Simulation summary

| compound | symmetry | case | functional | remark | calculated minimum direct energy gap [eV] | measured |
|---|---|---|---|---|---|---|
| GaBNP | P3m1 | - | TPSS | - | 0.489 | - |
| Al3NP2 | P3m1 | -1.6% biaxial strain in the (11-20) plane | HSE06 hybrid DFT | - | 0.945 | - |
| trigonal tricalcium dibismuthide | P3̄m1, trigonal | - | HSE06 hybrid DFT | - | 0.812 | - |
| CdO | Fm-3m | at 8 GPa | r2SCAN meta-GGA | - | 1.763 | CdO (Fm-3m) at ambient pressure: smallest direct gap = 2.28 eV |
| GaBPSb | P3m1 | +4.5% biaxial strain in the (0001) plane | PBEsol+SOC | doubtful: the gap is so narrow that the bands may be crossed or inverted | 0.092 | - |
| zinc-blende ZnO | - | ε_[111] = -1.5%, uniaxial | PBE0 | - | 3.073 | unstrained ZnO (zinc blende, F-43m): band gap = 3.27 eV |
| wurtzite ZnTe | P63mc | - | HSE06 hybrid DFT | - | 2.287 | ZnTe (P63mc): band gap = 2.3 eV (nanostructure, micro-photoluminescence of single nanowires at room temperature) |
| B1 potassium fluoride | - | under an applied pressure of 15 GPa | GW (G₀W₀@PBE) | - | 11.31 | KF (rocksalt, Fm-3m) at ambient pressure: band gap = 10.7 eV |